{"compound": "rhombohedral tetraaluminium tricarbide", "method": "r2SCAN+D4", "computed minimum direct band gap [eV]": 2.379}
{"compound": "CuPt-type Ga2AsSb", "system": "(11-20) facet, 8.5 Å film", "method": "RPBE", "computed minimum direct band gap [eV]": 0.894, "lab value": "bulk GaAs0.5Sb0.5 (alloy, F-43m): band gap = 0.81 eV"}
{"compound": "orthorhombic Zn5S4Se", "space_group": "Imm2, no. 44", "system": "(100) facet, 5.7 Å film", "method": "PBE0@PBE", "computed minimum direct band gap [eV]": 4.205}
{"compound": "trigonal Cd2SSe", "space_group": "P3m1, no. 156", "method": "HSE06@PBE", "computed minimum direct band gap [eV]": 1.554}
{"compound": "Li2Te", "system": "(111) film, about 11 Å thick, with Cu for the outermost Li", "method": "HSE03", "computed minimum direct band gap [eV]": 1.840}
{"compound": "half-Heusler ScPdSb", "space_group": "F-43m, no. 216", "system": "(110) facet, 11.1 Å film", "method": "HSE06 hybrid DFT", "computed minimum direct band gap [eV]": 0.310}
{"compound": "tetragonal Mg2ZnO3", "space_group": "I4/mmm, no. 139", "method": "DFT (PBE)", "computed minimum direct band gap [eV]": 3.400}
{"compound": "rhombohedral GaAlSbAs", "space_group": "R3m, no. 160", "system": "(11-20) facet, 8.3 Å film", "method": "r2SCAN+D3(BJ)", "computed minimum direct band gap [eV]": 1.390}
{"compound": "monoclinic Cd3ZnS2Se2", "space_group": "Cm, no. 8", "method": "HSE06@PBE", "computed minimum direct band gap [eV]": 1.578}
{"compound": "monoclinic BiSbTe3", "space_group": "C2/m, no. 12", "system": "nanosheet, 1 layer", "method": "HSE06@PBE", "computed minimum direct band gap [eV]": 1.354}
{"compound": "MgZnO2", "space_group": "Cmmm", "method": "HSE06 hybrid DFT", "computed minimum direct band gap [eV]": 3.748, "lab value": "MgZnO2 (alloy, P63mc): band gap = 4.5 eV (film)"}
{"compound": "Pb4SnSe5", "space_group": "I4/mmm", "system": "(100) surface, 4.3 Å film", "method": "vdW-DF-cx", "computed minimum direct band gap [eV]": 1.426}
{"compound": "cubic BAs", "space_group": "F-43m", "method": "DFT (PBEsol)", "computed minimum direct band gap [eV]": 3.215, "lab value": "smallest direct gap = 4.12 eV (zinc blende, 300 K, spectroscopic ellipsometry)"}
{"compound": "orthorhombic CdSbS2Cl", "space_group": "Pnma, no. 62", "system": "(001) facet, 19.2 Å film", "method": "DFT-LDA", "computed minimum direct band gap [eV]": 0.776}
{"compound": "orthorhombic Sn2AsBr", "space_group": "Pmn21, no. 31", "method": "HSE06 hybrid DFT", "computed minimum direct band gap [eV]": 1.175}
{"compound": "tetragonal BiCuSeO", "space_group": "P4/nmm, no. 129", "system": "(100) facet, 7.9 Å film", "method": "RPBE", "computed minimum direct band gap [eV]": 0.558}
{"compound": "monoclinic YGaO3", "space_group": "C2/m, no. 12", "method": "HSE06@PBE", "computed minimum direct band gap [eV]": 4.725}
{"compound": "monoclinic PbGeBr2I2", "space_group": "P2/m, no. 10", "system": "nanosheet, 3 layers", "method": "HSE03", "computed minimum direct band gap [eV]": 2.615}
{"compound": "rhombohedral Al4PAs2Sb", "space_group": "R3m, no. 160", "system": "(11-20) facet, 8.1 Å film", "method": "HSEsol", "computed minimum direct band gap [eV]": 1.837}
{"compound": "rhombohedral InGaAl3As5", "space_group": "R3m, no. 160", "method": "PW91", "computed minimum direct band gap [eV]": 0.397}
{"compound": "Mo2SSe3", "space_group": "Cm", "method": "HSE06@PBE", "computed minimum direct band gap [eV]": 1.776}
{"compound": "aluminium nitride", "system": "thin film exposing the (001) face, about 8 Å thick", "method": "HSE06@PBE", "computed minimum direct band gap [eV]": 4.430}
{"compound": "monoclinic AgBi2S3Br", "space_group": "P21/m, no. 11", "system": "(010) facet, 10.0 Å film", "method": "HSE06@PBE", "computed minimum direct band gap [eV]": 2.129}
{"compound": "2H-gallium monosulfide", "system": "nanosheet, 3 layers", "method": "DFT-LDA", "computed minimum direct band gap [eV]": 1.794, "lab value": "bulk GaS (hexagonal layered, P63/mmc): smallest direct gap = 3.1 eV"}
{"compound": "alpha-cristobalite-like CO2", "space_group": "P41212", "method": "PBE0@PBE", "computed minimum direct band gap [eV]": 10.03}
{"compound": "cadmium(II) telluride", "system": "thin film exposing the (110) face, about 9 Å thick, with Se for the outermost Te", "method": "DFT (PBE)", "computed minimum direct band gap [eV]": 1.109}
{"compound": "tetragonal Rb4HCl3", "space_group": "P4/mmm, no. 123", "system": "(110) facet, 6.5 Å film", "method": "DFT (PBEsol)", "computed minimum direct band gap [eV]": 3.119}
{"compound": "2H-gallium(III) antimonide", "system": "(11-20) facet, 8.8 Å film", "method": "DFT (PBE)", "computed minimum direct band gap [eV]": 1.160, "lab value": "GaSb (P63mc): band gap = 0.84 eV (nanostructure, monochromated valence EELS onset)"}
{"compound": "berndtite (stannic sulfide)", "space_group": "P-3m1, no. 164", "system": "nanosheet, 1 layer", "method": "HSE06@PBE", "computed minimum direct band gap [eV]": 2.659, "lab value": "bulk SnS2 (P-3m1): smallest direct gap = 2.88 eV (optical measurement)"}
{"compound": "monoclinic GeSi2N4", "space_group": "P21/m, no. 11", "system": "(010) facet, 7.4 Å film", "method": "HSE06@PBE", "computed minimum direct band gap [eV]": 2.340}
{"compound": "ZrO2", "space_group": "P42/nmc", "method": "HSE06@PBE", "computed minimum direct band gap [eV]": 6.191, "lab value": "ZrO2 (tetragonal, P42/nmc): smallest direct gap = 5.87 eV (film, nanostructure, 5 nm layers in Al2O3 nanolaminate, Al2O3 absorption subtracted, optical transmission and reflection)"}
{"compound": "trigonal Mg4H2O5", "space_group": "P-3m1, no. 164", "system": "nanosheet, 1 layer", "method": "HSE06@PBE", "computed minimum direct band gap [eV]": 4.158}